DFT results

osmium (Os) (space group P63/mmc); r2SCAN+D4; lattice constant a 2.733 Å; lattice constant c 4.311 Å [expt.: a = 2.74, c = 4.32 Å (hcp, 298 K)]
cobalt carbonate (CoCO3) (space group R-3c); rVV10 (remark: in its own antiferromagnetic order); net magnetic moment 0.00 μB per atom
AlB2-type HfB2 (space group P6/mmm); PBEsol, Reuss's bound at 300 K, on the crystal relaxed again in that; bulk modulus 253 GPa [expt.: bulk modulus = 282 GPa (powder, radial X-ray diffraction under pressure)]
AlB2-type manganese diboride (space group P6/mmm); HSE06+D3; volume 8.0 Å³ per atom [expt.: volume = 7.92 Å³/atom (diffraction)]
C1b MnNiSb; vdW-DF2; volume 18.9 Å³ per atom [expt.: volume = 17.23 Å³/atom (diffraction)]
Na2WO4 (space group Fd-3m); MS2; formation energy -2.17 eV per atom [expt.: formation enthalpy = -1546.8 kJ/mol (cubic, 298 K)]
rock salt barium sulfide (space group Fm-3m); r2SCAN+rVV10; formation energy -2.45 eV per atom [expt.: formation enthalpy = -443.5 kJ/mol (NaCl type, 298 K)]
ordered In0.5Al0.5P (space group I-42d); r2SCAN+D4; formation energy -0.55 eV per atom
TiNiSb (space group F-43m); DFT-PBE; formation energy -0.49 eV per atom
inverse spinel magnesium ferrite (space group Imma); r2SCAN+U (remark: without LO-TO splitting); highest zone-center phonon frequency 703 cm⁻¹
OsAl2 (space group I4/mmm); HSE06, corrected for spin-orbit coupling; computed band gap 1.04 eV
cubic gadolinium oxide; rev-vdW-DF2; formation energy -3.65 eV per atom [expt.: formation enthalpy = -1819.6 kJ/mol (298.15 K)]
rock salt strontium oxide (space group Fm-3m); PBE+D3; bulk modulus 90 GPa [expt.: bulk modulus = 88 GPa (ultrasonics)]
rock-salt BaSe (space group Fm-3m); r2SCAN-L; volume 36.3 Å³ per atom [expt.: volume = 35.94 Å³/atom (diffraction)]
cubic perovskite cesium calcium chloride; r2SCAN+rVV10; cohesive energy 4.08 eV per atom
Tm2CdS4 (space group Fd-3m); DFT-PBEsol; formation energy -1.70 eV per atom
Sr-122 (SrFe2As2) (space group I4/mmm); vdW-DF2 (remark: in its own antiferromagnetic order); net magnetic moment 0.00 μB per atom
CsCl-type cesium iodide (space group Pm-3m); optB86b-vdW; volume 46.4 Å³ per atom [expt.: volume = 47.62 Å³/atom (diffraction)]
Na2ZnGe2Se6 (space group I4/mcm); DFT-PBE; volume 27.7 Å³ per atom [expt.: volume = 25.62 Å³/atom (293 K, diffraction)]
InCl3 (space group C2/m); revPBE+D3; computed least direct gap 3.52 eV
olivine-type Mg2GeSe4; BLYP; lattice constant a 13.872 Å; lattice constant b 8.079 Å; lattice constant c 6.488 Å
mohite (dicopper tin trisulfide); HSEsol; computed least direct gap 0.74 eV
cubic Laves phase MgCu2; PBE0; volume 14.7 Å³ per atom [expt.: volume = 14.42 Å³/atom (diffraction)]
B2 ScRu (space group Pm-3m); r2SCANh; formation energy -0.63 eV per atom [expt.: formation enthalpy = -89 kJ/mol, or -0.461 eV per atom (give or take 0.023, by direct synthesis calorimetry)]